DFT-r2SCAN gives cubic SiB4P3 (P-43m) a computed band gap of 0.00 eV.
DFT-r2SCAN gives CaFeN2 (I-42d) a computed band gap of 0.00 eV.
DFT-r2SCAN gives trigonal Ti3PO2 (P-3m1) a computed band gap of 0.00 eV.
DFT-HSE06 predicts that SnO (P213) has a computed band gap of 2.81 eV. In experiments on SnO (P4/nmm), the band gap is 0.7 eV (indirect, optical absorption).
DFT-HSE06 gives Cu2SiS3 (Imm2) a computed band gap of 1.22 eV. When Cu2SiS3 (Cc) is measured, the band gap is 2.56 eV (powder).
DFT-r2SCAN gives hexagonal LaBr3 a computed band gap of 3.54 eV. In the lab, it shows a band gap of 5.9 eV.
DFT-r2SCAN predicts that hexagonal Mg3Al2B2 (P-6m2) has a computed band gap of 0.00 eV.
DFT-HSE06 predicts that trigonal Lu2SiBr2 (P-3m1) has a computed band gap of 0.30 eV.
DFT-HSE06 gives hexagonal HgW2PS3 (P-6m2) a computed band gap of 1.31 eV.
DFT-PBEsol predicts that Mg5Hg3Sb (P63/mcm) has a computed band gap of 0.00 eV.
DFT-HSE06 predicts that thortveitite-type Lu2Si2O7 has a computed band gap of 6.54 eV. Measurements on Lu2Si2O7 (C2/m) find an optical gap of 7.15 eV (10 K, exciton peak in synchrotron VUV luminescence excitation).
evGW0 predicts that SrMg2As2 (P-3m1) has a computed band gap of 2.51 eV.
GW (G₀W₀@r2SCAN) predicts that CdInGaSe4 (I-4) has a computed band gap of 2.10 eV.
DFT-HSE06 gives monoclinic Cs2TeO4 (C2/m) a computed band gap of 4.80 eV.
DFT-HSE06 gives TiOF2 (Pm) a computed band gap of 4.43 eV. As measured, TiOF2 (cubic, Pm-3m) has a band gap of 2.97 eV (powder, UV-Vis diffuse reflectance).
DFT-HSE06 predicts that rhombohedral MgSiF6 (R-3) has a computed band gap of 10.61 eV.
DFT-HSE06 gives orthorhombic Ac2NbO4N (Pnma) a computed band gap of 3.66 eV.
DFT-PBEsol predicts that Y3CS2 (P-3m1) has a computed band gap of 0.00 eV.
DD-r2SCANH with spin-orbit coupling predicts that antifluorite Rb2Te (Fm-3m) has a computed band gap of 3.62 eV. Experiment gives Rb2Te (phase not stated) a band gap of 3.3 eV.
DFT-r2SCAN gives Li2MoF5 (C2/m) a computed band gap of 2.99 eV.
DFT-HSE06 gives tetragonal BaSnF4 a computed band gap of 4.40 eV.
DFT-HSE06 gives monoclinic RbNaSiO3 (P2_1) a computed band gap of 5.87 eV.
DFT-HSE06 predicts that orthorhombic SrI2 (Pnma) has a computed band gap of 4.78 eV.
r2SCAN+rVV10 gives monoclinic MoB2O6 (Cm) a computed band gap of 2.90 eV.